Simulation summary

crystal & space group & case & method & remark & result & measured \\
\hline
trigonal InGaAlSb₃ & P3m1, No. 156 & biaxially strained by +1.5% in the (0001) plane, cell otherwise fixed & GGA-PBE & without LO-TO splitting & highest Γ-point phonon frequency 295 cm^-1 & - \\
trigonal GaBP₂ & P3m1, No. 156 & (0001) biaxial strain, ε = -1% & GGA-PBEsol & - & εzz (z normal to the (0001) plane) 0.270 % & - \\
cubic Cs₂PtCl₆ & Fm3̄m, No. 225 & [001] axis strained uniaxially by +1.5% & GGA-PBE & - & atomic volume 33 Å^3/atom & unstrained Cs2PtCl6 (Fm-3m): volume 29.35 Å³/atom (diffraction) \\
orthorhombic SnGe₂O₆ & C222, No. 21 & - & PBEsol0 & - & theoretical band gap Eg 5.0 eV & - \\
NaNO2 & Imm2 & -3.6% biaxial strain in the (100) plane & PBE0@PBE & - & theoretical band gap Eg 5.2 eV & unstrained NaNO2 (Imm2): optical gap 3.14 eV (293 K) \\
hexagonal WO3 & P6/mmm & - & GGA-PBE & - & heat of formation -2.1 eV atom⁻¹ & WO3 (monoclinic, P21/c): formation enthalpy -842.7 kJ/mol, or -2.184 eV/atom (298 K) \\
trigonal HfZrVO₆ & P3m1, No. 156 & - & PW91 & - & atomic volume 10 Å^3/atom & - \\
Cu3In & Pm-3m & on the lattice of Cu3Ge & GGA-PBEsol & - & compression modulus 219 GPa & - \\
Cd3ZnTe4 & P-43m & - & PBEsol+D3(BJ) & - & Poisson's ratio (Voigt–Reuss–Hill average) 0.354; polycrystalline longitudinal elastic wave velocity vl 3.398 km s⁻¹; polycrystalline shear wave velocity 1.614 km s⁻¹; Debye temperature derived from elastic moduli 171.4 K & - \\
tetragonal Pb₂ZrSnO₆ & P4mm, No. 99 & - & GGA-PBEsol & without LO-TO splitting & highest Γ-point phonon frequency 720 cm^-1 & - \\
MgZnSSe & P3m1 & on the lattice of CdZnSSe & HSE06@PBE & - & theoretical band gap Eg 2.6 eV & - \\
trigonal Zn₃SSe₂ & P3̄m1, No. 164 & at 3 gigapascals & GGA-PBEsol & - & atomic volume 17 Å^3/atom & - \\